r2SCAN meta-GGA predicts that AuCu3-type TmPt3 has a formation energy of -1.16 eV per atom. Experimentally, it has a formation enthalpy of -364.4 kJ/mol (powder, direct synthesis calorimetry).
r2SCAN meta-GGA gives orthorhombic ThFeH8 (space group #38) a formation energy of -0.18 eV per atom.
r2SCAN meta-GGA gives hexagonal ZrNbB4 (space group #191) a formation energy of -0.91 eV per atom.
r2SCAN+rVV10 predicts that Gd2CI2 (space group P-3m1) has a formation energy of -1.13 eV per atom.
r2SCAN meta-GGA predicts that cubic V6PtSi (space group #200) has a formation energy of -0.48 eV per atom.
r2SCAN+D4 predicts that rhombohedral Si2O3Cl2 (space group #148) has a formation energy of -2.46 eV per atom.
r2SCAN meta-GGA predicts that monoclinic AgHg2GaO4 (space group #10) has a formation energy of -0.73 eV per atom.
DFT (PBE) predicts that orthorhombic Cs3LiPb4 (space group #63) has a formation energy of -0.27 eV per atom.
r2SCAN meta-GGA gives tetragonal Li4Rh2PbAs (space group #122) (NM calculation) a formation energy of -0.48 eV per atom.
DFT (PBE) gives tetragonal Cr2TiO6 (space group #136) a formation energy of -2.23 eV per atom.
r2SCAN meta-GGA gives rhombohedral La2AgGaO6 (space group #148) a formation energy of -2.36 eV per atom.
r2SCAN meta-GGA gives SnWO4 (space group I41/amd) a formation energy of -1.90 eV per atom. Measurements on SnWO4 (phase not stated) find a formation enthalpy of -1163 kJ/mol (298 K).
DFT (PBE) gives hexagonal Ca7Pt3 (space group #186) a formation energy of -0.70 eV per atom.
r2SCAN meta-GGA predicts that LuAl2F9 (space group P-3m1) has a formation energy of -4.00 eV per atom.
DFT (PBE) predicts that Ba2ScReO6 (space group Fm-3m) has a formation energy of -2.67 eV per atom.
r2SCAN meta-GGA predicts that YF3 (space group Pm-3m) has a formation energy of -4.38 eV per atom. Experiment gives YF3 (Pnma) a formation enthalpy of -1718 kJ/mol (298.15 K, calorimetry).
DFT (PBE) predicts that tetragonal Mg2Pt3Al (space group #123) has a formation energy of -0.92 eV per atom.
r2SCAN+rVV10 gives monoclinic NdSnSb3 (space group #12) a formation energy of -0.55 eV per atom.
r2SCAN meta-GGA predicts that rhombohedral GdYZr3N5 (space group #160) has a formation energy of -1.91 eV per atom.
DFT (PBE) predicts that tetragonal BaLa2MnTe5 (space group #140) has a formation energy of -1.30 eV per atom.
r2SCAN meta-GGA gives Cr6Re5C7 (space group P-6m2) a formation energy of 0.05 eV per atom.
DFT (PBE) gives Cs2Cd3Te4 (space group Ibam) a formation energy of -0.73 eV per atom.
r2SCAN meta-GGA gives triclinic K2Li2GeO4 (space group #2) a formation energy of -2.00 eV per atom.
r2SCAN meta-GGA gives monoclinic Na2SnSeS2 (space group #9) a formation energy of -0.94 eV per atom.